According to hybrid DFT (HSE06), LuNaO2 (P63mc, No. 186) has a calculated bandgap energy of 5.45 eV.
At the DFT (r2SCAN) level, Ba2As2O7 (barium pyroarsenate) (Pnma, No. 62) shows an E_f of -2.27 eV/atom.
According to r2SCAN+rVV10, InBaGeH (P3m1, No. 156) has a D_calc of 5.62 g cm⁻³, an energy above the convex hull of competing phases of 46 meV per atom, an atomisation energy per atom of 3.36 eV/atom and a DOS(EF) of 0.02 per eV per atom.
According to spin-polarised PBE, the Σ5(210) symmetric tilt grain boundary of Fe with segregated P and Zr has an interfacial energy of the grain boundary of -0.262 J/m2, a grain boundary segregation energy of -1.08 eV per solute, a segregation energy of the most weakly bound solute of -0.885 eV and a GB expansion δz of 1.59 Å.
According to a calculation of effective masses (r2SCAN on HSE06+D3's structure, without spin-orbit coupling), HgPb2O2Cl2 (C2/m, No. 12) has an effective hole mass mh* along the direction of smallest mass of 0.88 m_e, a largest principal effective mass of holes of 1.29 m_e, a separation ΔE between the top valence band and the next lower band at the hole band edge of 1.17 eV, a minimum energy separation to the next conduction band for states near the CBM of 0.74 eV and a minimum VB1–VB2 splitting over states near the VBM of 0.82 eV.
According to the learned potential PET-MAD, at its own relaxed structure and not DFT's, WReSiP2 (C2/m) has a V0 (MLIP-relaxed structure) of 15.02 Å^3/atom, a MLFF-predicted E_form after MLFF relaxation of -0.320 eV/atom and a machine-learned force field energy above the hull of competing phases at MLFF-optimised geometries of 91 meV per atom.
According to VASP (PBE, half hole), F–Si–Si–H dimers at +1% strain has a ΔEB(Si 2p) of the left atom of 1.05 eV and a ΔBE(Si 2p, right atom) of 0.15 eV.
According to DFT (r2SCAN), interstitial H in ThRu3B2 (P6/mmm) has a binding energy Eb of one inserted H atom of -0.11 eV, a change in cell volume induced by one extra hydrogen atom of 3.2 Å^3 and a difference in total cell magnetic moment (with minus without one interstitial H atom) of 0.00 μ_B.
At the hybrid DFT (HSE06) level, Th2PtN2 (P-3m1, No. 164) shows a calculated minimum direct band gap of 1.15 eV.
According to PET-MAD, the (001) surface of LaZrAs (I4/mmm) has an ETS for N2 dissociation (relaxed and evaluated with an ML potential) of 1.89 eV, a MLIP molecular adsorption energy of N2 (MLIP-relaxed structures) of -0.82 eV and a MLIP energy of adjacent coadsorbed N2 fragments (MLIP-relaxed structures) of 0.24 eV.
According to VASP (PBEsol), AlAs grown at 500 °C with anion share 0.3, incorporating 40% GaAs and 10^18.43 magnesium atoms per cm³ has a log₁₀(p/cm⁻³) of 18.27 and a solute supersaturation Δμ of 0.135 eV.
According to VASP (PBE), +0.7%-strained Ge(111) with a mixed 2:1 Sb/P termination has a grafting energy of -0.180 eV per site.
According to DFT-PBEsol, HfN/HfO2 (2.2 nm)/SiO2 (0.7 nm) with 1 C and 2 N in the oxygen plane has a work per unit area to separate the interface into two free surfaces of 8.50 J/m2.
According to PET-MAD corrected by r2SCAN+rVV10, by classical dynamics, Ag3Cs3I2Br4 (I-4m2, No. 119) (element: Ag, temperature: 600, vacancies: 0) (remark: the mean slope of a curved Arrhenius plot) has an activation energy for Ag diffusion in the perfect crystal from MD with a DFT-corrected potential of 0.11 eV.
According to DFT (r2SCAN), orthorhombic tritantalum pentanitride has an E_f of -1.27 eV/atom. Measurements on Ta3N5 (Cmcm) find a formation enthalpy of -849.8 kJ/mol (powder, high-temperature oxide melt drop solution calorimetry).
At the DFT code (PBEsol) level, GaN: GaN with 4 H added, structure 3e4d39 shows a total energy change from the initial state of -1.06 eV.
According to VASP (PBE) and PyCCE, the singly positively charged ClV defect in cubic SiC with ¹³C and ²⁹Si abundances of 0.8% and 1.4%, respectively, at a strain of (0%, 0%, +1%) has a ¹³C isotropic hyperfine constant a at the C1 site of 36.1 MHz, a nuclear spin memories per defect of 0.218, a spin dephasing time T2* of 4.23 µs and a transverse relaxation time T2 of 2.86 ms.
At the r2SCAN+rVV10 level, BiSiI (P3m1, No. 156) shows an area-normalized exfoliation energy of 16.8 meV/Å^2.
According to an optimally tuned hybrid (PBE-based), defect chalcopyrite Al2CdTe4 (I-4, No. 82) has a tuned short-range Hartree–Fock exchange fraction of 34.3 % and a quadratic spread of the Wannier function used to tune the functional of 3.39 Å².
At the VASP (RPBE) level, Pt3Sn-covered Ru(0001) subjected to +1% strain at T = 150 °C shows a lowest energy of exchange with the subsurface layer of 1.03 eV, a stretching frequency ν(M–CO) at the on-top site of 454 cm⁻¹, a ν(C–O) of atop CO of 2063 cm⁻¹, a desorption temperature of 168 K and a coverage of CO of 0.00 ML.
At the DFT (r2SCAN) level, GaO(OH) (P21/c) shows a net magnetic moment μ of 0.00 μ_B/atom.
According to DFT-PBE, the H3CO-Si-Si-SH dimer structure (ε = +1%) has a strain and steric energy penalty of 0.05 eV per dimer and an ionization energy of 4.27 eV.
According to VASP (PBE-D3), ATO-framework SiO2 at T = 335 K and P = 8 bar (20% Xe/Kr feed) has a selectivity of 17.2.
At the DFT (r2SCAN) level, Ga8RhU2 (P4/mmm, No. 123) shows a V/N of 18.5 Å^3/atom.
At the hybrid DFT (HSE06) level, HfPbF8 (Amm2, No. 38) shows a calculated minimum direct band gap of 3.66 eV.
At the DFT-PBE level, the −1%-strained H2N–Si–NH–Si(O)(O)–H dimer structure shows a strain and steric energy penalty of 0.55 eV per dimer and an ionization energy of 3.89 eV.
According to VASP (RPBE), Pt3Sn/Ir(111) at +1.2% strain, 150 °C has a d-band center of -2.45 eV, a lowest energy of exchange with the subsurface layer of 0.71 eV, an E_ads,CO of -0.867 eV, a stretching frequency ν(M–CO) at the on-top site of 473 cm⁻¹ and a ν(C–O) of atop CO of 2071 cm⁻¹.
According to r2SCAN+rVV10, Cu2CsBr3 (Cmcm, No. 63) has a V/N of 27.9 Å^3/atom. In the lab, Cu2CsBr3 (Cmcm) shows a volume of 29.52 Å³/atom (diffraction).
According to r2SCAN+rVV10, Sn2Cs2O3 (Pmn21, No. 31) has a net magnetic moment μ of 0.00 μ_B/atom.
At the DFT (r2SCAN) level, PdBaH2 (P4/mmm, No. 123) shows a D_calc of 6.62 g cm⁻³, an energy above the convex hull of competing phases of 41 meV per atom, an atomisation energy per atom of 3.25 eV/atom and a DOS(EF) of 0.20 per eV per atom.
According to DFT (r2SCAN), the (10-14) surface of NaLuS2 (R-3m) has a surface energy per unit area of 0.53 J/m2.
At the VASP (LDA) level, the Si knock-out event in GaAs at −1% lattice strain shows a threshold displacement energy of 8.48 eV, a Frenkel-pair formation energy EFP of 4.74 eV, a return barrier Eb of 0.786 eV and a relaxation volume ΔV per pair of -2.15 Å^3.